DFT results

| compound | symmetry | system | method | V/N [Å3/atom] | measured |
|---|---|---|---|---|---|
| FeF3 (iron(III) fluoride) | Cmcm | - | r²SCAN+U | 13.5 | FeF3 (R-3c): volume = 12.98 Å³/atom (diffraction) |
| CaCu5-type LaCo5 | P6/mmm | - | DFT-r2SCAN | 14.7 | volume = 14.96 Å³/atom (diffraction) |
| HfTaGa6 | Fm-3m | NSP calculation | DFT-PBE | 16.9 | - |
| Sc3B2N4 | P-1 | - | DFT-r2SCAN | 10.1 | - |
| LiMoF4 | I41md | - | r²SCAN+U | 12.1 | - |
| Ba2IrH5 | Pmn21 | - | DFT-r2SCAN | 16.5 | - |
| B33 HfPt | - | - | DFT-PBE | 19.0 | HfPt (Pm-3m): volume = 16.85 Å³/atom (diffraction) |
| KCaSb | F-43m | - | r²SCANh | 39.0 | - |
| BaSrMnO3(OH) | P21 | - | r²SCAN+rVV10 | 13.1 | - |
| GdNi2Ge2 | I4/mmm | - | DFT-r2SCAN | 16.1 | - |
| AgBiO2 | C2/c | - | DFT-r2SCAN | 19.1 | - |
| KCu4S3 | P4/mmm | NSP calculation | DFT-r2SCAN | 17.3 | - |